Calculations on PbMoF$_{6}$ in R$\bar{3}$ with DFT (PBEsol) yield a net moment of 0.2 μB per atom.
With optPBE-vdW, we obtain for tantala in Pmmn a volume of 14 Å³ per atom. Experiment gives Ta2O5 (Pmmm) a volume of 12.73 Å³/atom (diffraction).
Calculations on ordered Ga$_{0.4}$Al$_{0.6}$P in I$\bar{4}$m2 with r2SCAN meta-GGA yield a density of 3.047 g/cm³, a mean distance to the nearest neighbour of 2.368 Å, a lattice constant a of 3.870 Å, a lattice constant c of 27.31 Å and a mean distance from the P site to its 4 nearest neighbours of 2.368 Å.
With r2SCAN meta-GGA, we obtain for BaCdOS in P6$_{3}$mc a mean electron mass of 0.27 electron masses.
With DD-PBE0, we obtain for ordered Mg$_{0.25}$Hg$_{0.75}$S in I$\bar{4}$2m a theoretical smallest direct gap of 1.271 eV.
Calculations on HgAlSbTe in R3m with DFT (PBEsol) (remark: without LO-TO splitting) yield a top optical phonon of 302 cm⁻¹.
With HSE06 hybrid DFT, we obtain for TiPtGa in P6$_{3}$/mmc (remark: without LO-TO splitting) a top optical phonon of 285 cm⁻¹.
With HSE06 hybrid DFT, we obtain for magnesium telluride in Fm$\bar{3}$m a theoretical band gap of 1.0 eV. Experiment gives MgTe (zincblende, F-43m) a band gap of 3.4 eV (direct, low temperature).
Calculations on Pb4Ta2O9 in P63/m with r2SCANh+SOC yield a theoretical smallest direct gap of 3.494 eV.
With SevenNet-l3i5 (machine-learned potential), we obtain for Hg5SSeTe3 in R3m (+2% uniaxial strain along [0001], other dimensions held) (remark: without LO-TO splitting) a top optical phonon of 215 cm⁻¹.
With r2SCAN meta-GGA, we obtain for Mn$_{2}$FeGe in F$\bar{4}$3m a volume of 13 Å³ per atom.
With bond-order (force field), we obtain for Cd2SeTe in I-42d (remark: without LO-TO splitting) a top optical phonon of 221 cm⁻¹.